DFT results

We ran PBE+D3(BJ) on WMoS4 in P-6m2 (+1% biaxial strain in the (0001) plane) and found that its calculated smallest direct gap is 1.432 eV. In the lab, unstrained WMoS4 (alloy, P63/mmc) shows a smallest direct gap of 1.92 eV (80 K, reflectance).